Within PBEsol, ZnSnO3 in R32 (at 10 GPa) is found to have a unit cell dimension a of 5.202 angstrom, a lattice parameter c of 13.89 angstrom, a mass per unit volume of 7.102 g/cm^3, a nearest-neighbor distance averaged over all atoms of 2.001 angstrom, a d_min(Sn–first shell) of 2.014 angstrom and a maximum distance from Sn to its first-shell neighbors of 2.117 angstrom.
AlTaO4 in C2/m ((001)-plane biaxial strain: -1.5%) was studied in PBE, where its unit cell dimension a equals 12.08 angstrom, its unit cell dimension b equals 3.755 angstrom, its lattice parameter c equals 6.568 angstrom, its mass per unit volume equals 6.355 g/cm^3, its nearest-neighbor distance averaged over all atoms equals 1.864 angstrom and its d_min(O–first shell) equals 1.821 angstrom. As measured, AlTaO4 (C2/m) has a = 12.135, b = 3.776, c = 6.449 Å (database entry for the structure in Z. Anorg. Allg. Chem. 596, on the paper's own axes). As measured, unstrained AlTaO4 (alumotantite, Pbcn) has a density of 7.47 g/cm³.